Simulation summary

rhombohedral ZrNbC2 (R3m, no. 160) / TM / computed electronic band gap: 0.0 eV
In2GaN3 (P3m1) / hybrid DFT (HSE06) / computed electronic band gap: 1.0 eV
orthorhombic HfPbO4 (Cmmm, no. 65), lattice parameters set to HfSnO4 values / DSH / computed electronic band gap: 4.0 eV
Mg6SSe2Te3 (Pm), -2.4% biaxial strain in the (100) plane / hybrid DFT (HSE06) / computed electronic band gap: 2.7 eV
cadmium telluride (CdTe) / LC-ωPBE / computed electronic band gap: 6.0 eV [experiment: band gap = 1.56 eV (0 K)]
rhombohedral ZrSn2Se6 (R-3, no. 148) / r2SCAN+D3(BJ) / computed electronic band gap: 0.3 eV
tetragonal Ca2CuInS4 (I-42m, no. 121) / DD-r2SCANH / computed electronic band gap: 2.6 eV
monoclinic CsBeBrCl2 (Cc, no. 9), +1.2% uniaxial deformation along [100] / r2SCANh / computed electronic band gap: 6.5 eV
monoclinic TiSnSSe3 (Cm, no. 8) / B1WC (remark: doubtful) / computed electronic band gap: 0.9 eV
triclinic ScAsS4 (P-1, no. 2) / DFT (LDA) / computed electronic band gap: 0.8 eV
tetragonal Au3Hg2In3Te8 (P-4, no. 81), lattice parameters set to Ag3Hg2In3Te8 values / AM05 / computed electronic band gap: 0.0 eV
tetragonal Mg2ZnO3 (I4/mmm, no. 139), -1.6% uniaxial deformation along [001] / hybrid DFT (HSE06) / computed electronic band gap: 4.4 eV
trigonal CaRhO6I (P312, no. 149), lattice parameters set to BaRhO6I values / DFT (r2SCAN) / computed electronic band gap: 1.6 eV
rhombohedral Sr2LaRuO6 (R-3, no. 148) / hybrid DFT (HSE06) (remark: not the ground state) / computed electronic band gap: 2.3 eV
trigonal Cr2MoVN4 (P3m1, no. 156), +0.8% (0001) biaxial strain / hybrid DFT (HSE06) / computed electronic band gap: 0.0 eV
BSi2P (I-42d) / AM05 / computed electronic band gap: 0.2 eV
FeAl (Imma) / WC / computed electronic band gap: 0.0 eV [experiment: FeAl (Pm-3m): band gap = 0 eV (metallic, no gap)]
V3AlC2 (P63/mmc) / DFT (r2SCAN) / computed electronic band gap: 0.0 eV
Au2ZnSiSe2Te2 (C2) / hybrid DFT (HSE06) / computed electronic band gap: 1.9 eV
trigonal Ti4CAs2N (P-3m1, no. 164), lattice parameters set to Ti4CSb2N values / hybrid DFT (HSE06) / computed electronic band gap: 0.0 eV
hexagonal LaZn3 (P63/mmc, no. 194), lattice parameters set to LaAl3 values / HISS / computed electronic band gap: 0.0 eV
Pt3Cu5 (R-3m) / hybrid DFT (HSE06) / computed electronic band gap: 0.0 eV
orthorhombic aluminium telluride (Al2Te3) (Imm2, no. 44) / PBE0 / computed electronic band gap: 2.5 eV [experiment: Al2Te3 (hexagonal, P63mc): band gap = 2.3 eV]
monoclinic SnCl3 (C2/m, no. 12), under 4 GPa pressure / LAK (remark: doubtful: the cells may differ in a second way, such as a distortion that only some of them made, so their differences needn't come from the stated change) / computed electronic band gap: 2.5 eV
Ga5AlAs4Sb2 (P3m1) / CAM-B3LYP+SOC / computed electronic band gap: 2.5 eV
trigonal BaSbAsO6 (P312, no. 149), under 16 GPa pressure / TM / computed electronic band gap: 3.8 eV
α-platinum(IV) oxide (P63mc, no. 186), +1% (0001) biaxial strain / B3LYP / computed electronic band gap: 3.1 eV [experiment: PtO2 (P-3m1): band gap = 1.3 eV (film, optical)]
monoclinic Ga2AlNAs2 (Cm, no. 8) / hybrid DFT (HSE06) / computed electronic band gap: 0.0 eV
SrInAgSe3 (Cmcm), on the lattice of SrYAgSe3 / hybrid DFT (HSE06) / computed electronic band gap: 0.7 eV
monoclinic Mg4GeTe3S2 (Cm, no. 8) / DFT-PBEsol / computed electronic band gap: 0.4 eV
tolovkite (IrSbS) (P213) / PBE0 / computed electronic band gap: 3.1 eV
tetragonal Y2CoPtC (P4/mmm, no. 123) / DFT-PBEsol / computed electronic band gap: 0.0 eV